First-principles data

With r2SCAN+D3(BJ), we obtain for rhombohedral CdSe (R-3m, #166) a harmonic mean of the directional hole effective masses of 0.598 m₀. In experiments on CdSe (P63mc), the hole mass is 0.6 m_e.
Calculations on trigonal Sr2CuH6 (P-3m1, #164) with DFT-HSE06 (remark: doubtful: it includes the strain energy of another functional's geometry) yield a formation energy of -0.26 eV/atom.
With WC, we obtain for orthorhombic HfZr2GeS8 (C222, #21) (remark: doubtful: the gap is so narrow that the bands may be inverted) a harmonic mean of the directional hole effective masses of 0.563 m₀.
Calculations on LiFe3C (Pm-3m) with MS-PBEl yield a DOS within ~0.2 eV of EF of 0.709 states/eV per atom, a near-EF spin polarization of -65.79 % and a largest local magnetic moment (spin contribution) of 1.845 μB.
With AM05, we obtain for hexagonal Pt5Si (P-62m, #189) a DOS within ~0.2 eV of EF of 0.896 states/eV per atom.
With DFT-r2SCAN, we obtain for monoclinic Ca5N2SeS (Cm, #8) an electron band mass of 0.35 m₀.
Calculations on monoclinic HfMoSn2S8 (C2/m, #12) (under biaxial strain of -0.8% in the (001) plane) with DFT-r2SCAN yield a longest Hf bond length in the first coordination shell of 2.546 Å and a perpendicular strain ε⊥ along the (001) normal of 0.329 %.
Calculations on In4GaAlSb6 (Cm) with PET-MAD-S 1.6 (machine-learned potential) yield a shear modulus (VRH average) of 23.25 GPa, a Hill Young's modulus EH of 59.44 GPa, a polycrystalline Poisson's ratio ν (Hill average) of 0.278, a Vickers hardness predicted by an empirical model of 3.510 GPa, a longitudinal wave velocity of the polycrystalline aggregate of 3.744 km/s and a transverse acoustic velocity vT in polycrystalline form of 2.075 km/s.
Calculations on cubic BF2 (Fm-3m, #225) with r2SCAN+rVV10 yield a mass per unit volume of 2.989 g cm⁻³, a mean nearest-neighbour distance of 2.065 Å and a d_min(B–any atom) of 2.065 Å. In experiments on BF2 (monoclinic, P21/c), the density is 1.92 g/cm³ (calculated from crystal structure).
Calculations on scheelite-type KTcO4 (under biaxial strain of +0.8% in the (001) plane) with DFT-PBEsol (remark: without LO-TO splitting) yield a maximum zone-center phonon frequency (no LO-TO splitting) of 922 cm⁻¹.
With DFT-HSE06, we obtain for Sc2HfZr2Co2 (P1) (+1% uniaxial strain along [100]) a calculated bandgap of 0.00 eV.
Calculations on monoclinic NaBiTi2O6 (C2/m, #12) with DFT-r2SCAN (remark: doubtful) yield a harmonic mean of the directional hole effective masses of 1.577 m₀.
With DFT-r2SCAN, we obtain for TaWMo2Co12 (P-6m2) a DOS within ~0.4 eV of EF of 0.627 states/eV per atom, a near-EF spin polarization of -4.34 % and a largest local magnetic moment (spin contribution) of 0.592 μB.
With DFT-r2SCAN, we obtain for cubic Ba2SrScO6 (Fm-3m, #225) (at 4 GPa) a V/N of 16.2 Å^3/atom.
Calculations on trigonal Ga3AlSbAs3 (P3m1, #156) with DFT-r2SCAN yield a mass per unit volume of 4.977 g cm⁻³, a mean nearest-neighbour distance of 2.484 Å, a cell length a of 4.082 Å, a unit-cell parameter c of 13.47 Å and a mean bond length between the Sb site and its 4 nearest neighbours of 2.588 Å.
With WC+SOC, we obtain for half-Heusler LiInGe a DOS within ~0.2 eV of EF of 0.046 states/eV per atom.
Calculations on tetragonal HgFeRh4Al2 (P4/mmm, #123) with N12 yield a V/N of 14.2 Å^3/atom.
Calculations on orthorhombic Mg2Ni2Al (Immm, #71) with DFT-r2SCAN yield a V/N of 15.1 Å^3/atom.
With DFT-r2SCAN, we obtain for a freestanding sheet of GeSSe (in the unit cell of SnSSe) (remark: doubtful) an ionisation energy of 7.03 eV.
With r2SCAN+D3(BJ), we obtain for monoclinic TiHfSn2S8 (P2/m, #10) a mean bond length between the Hf site and its 6 nearest neighbours of 2.544 Å.
With SevenNet-l3i5+D3(BJ) (machine-learned potential), we obtain for beta-InSe (P6_3/mmc, #194) (biaxially strained by +2% in the (0001) plane, cell otherwise fixed) a lowest ω_opt(Γ) (< 0 if imaginary) of 15.54 cm⁻¹.
With EAM (force field), we obtain for TiCu6Al6 (Immm) a lowest ω_opt(Γ) (< 0 if imaginary) of 26.61 cm⁻¹.
Calculations on tetragonal MgPb2S2Se (I4mm, #107) with DFT-r2SCAN yield a harmonic mean of the directional hole effective masses of 0.314 m₀.
Calculations on monoclinic HfSnPt2S8 (P2/m, #10) with r2SCAN+rVV10 yield an electron band mass of 0.47 m₀.
With PET-OMAD-S (machine-learned potential), we obtain for Zr2B3 (Cmcm) (+2% uniaxial strain along [001], other dimensions held) a strain energy Es of 5.878 meV per atom and a uniaxial tensile stress (negative in compression) of 8.261 GPa.
Calculations on Sr2PtI (P21/m) with PET-OMat-S (machine-learned potential) yield a lowest ω_opt(Γ) (< 0 if imaginary) of 45.07 cm⁻¹.
With vdW-DF-C09, we obtain for hexagonal Pd2Cu3In3 (P-62m, #189) a DOS within ~0.2 eV of EF of 0.227 states/eV per atom.
Calculations on C12H12P2S2 (P-1) (at 3 GPa) with HSE06+D3 yield a calculated smallest valence-to-conduction band gap at the same k-point of 2.690 eV and a harmonic mean of the directional hole effective masses of 1.285 m₀.
With DFT (LDA), we obtain for Fe7Pt (Pmmm) (on the lattice of Fe7Ni) a DOS within ~0.2 eV of EF of 1.149 states/eV per atom, a near-EF spin polarization of 1.75 % and a largest local magnetic moment (spin contribution) of 2.503 μB.
Calculations on tetragonal ordered Ta1.5Nb0.5Mo (I4/mmm, #139) with DFT-PBEsol yield a DOS within ~0.4 eV of EF of 0.975 states/eV per atom.
With WC, we obtain for monoclinic BaSF (C2/m, #12) a calculated smallest valence-to-conduction band gap at the same k-point of 2.391 eV. When it is measured, the band gap is 2.7 eV (optical reflectance).
Calculations on orthorhombic CsPbI3 (Cmcm, #63) with DFT-PBEsol yield a transverse acoustic velocity vT in polycrystalline form of 1.090 km/s and an elastic-constant Debye temperature TD of 102.6 K.